TiGeF6 [R3]
functional: HSE06 hybrid DFT
theoretical electronic band gap: 5.01 eV

magnesium beryllium telluride (MgBeTe2) [Pna21]
functional: HSE06 hybrid DFT
theoretical electronic band gap: 3.26 eV

hexagonal Li2O2 [P63/mmc]
functional: HSE06 hybrid DFT
theoretical electronic band gap: 4.69 eV
experiment: optical gap 3.0 eV (powder, 295 K, UV/Vis diffuse reflectance)

magnesium mercury zinc oxide (Mg24HgZn7O32) [P-42m]
functional: DD-r2SCANH with spin-orbit coupling
theoretical electronic band gap: 4.14 eV

Sr4ZrIr2O9 [P321]
functional: r2SCAN meta-GGA
theoretical electronic band gap: 2.66 eV

Cs2BeAlTiO4(AsO4) [P21]
functional: r2SCAN meta-GGA
theoretical electronic band gap: 4.90 eV

NaSi19C18H15 [P1]
functional: r2SCAN meta-GGA
theoretical electronic band gap: 2.27 eV

TiSi2O6 [Pbcn]
functional: HSE06 hybrid DFT
theoretical electronic band gap: 5.11 eV

HgZn3TeSe3 [R3m]
functional: r2SCAN+rVV10
theoretical electronic band gap: 0.88 eV

Ca3BeCdAs2S2 [R-3m]
functional: HSE06 hybrid DFT
theoretical electronic band gap: 1.28 eV

Y3BiO6 [R-3]
functional: DD-RSH-CAM with spin-orbit coupling
theoretical electronic band gap: 5.02 eV

tantalum telluride (Ta2Te3) [C2/m]
functional: r2SCAN+rVV10
theoretical electronic band gap: 0.00 eV